Computed values

Au2CdSiSe3Te in Cm; DFT-HSE06; volume: 26.6 Å³ per atom
LaCuGa3 in I4mm, +2% uniaxial strain parallel to [110]; DFT-r2SCAN; lattice constant a: 4.325 Å; lattice constant c: 10.30 Å; density: 7.098 g/cm³; mean distance to the nearest neighbour: 2.585 Å; shortest distance from Ga to its first shell of neighbours: 2.410 Å; longest distance from Ga to its first shell of neighbours: 2.674 Å; vs experiment: unstrained LaCuGa3 (I4mm): a = 4.284, c = 10.448 Å (293 K, diffraction)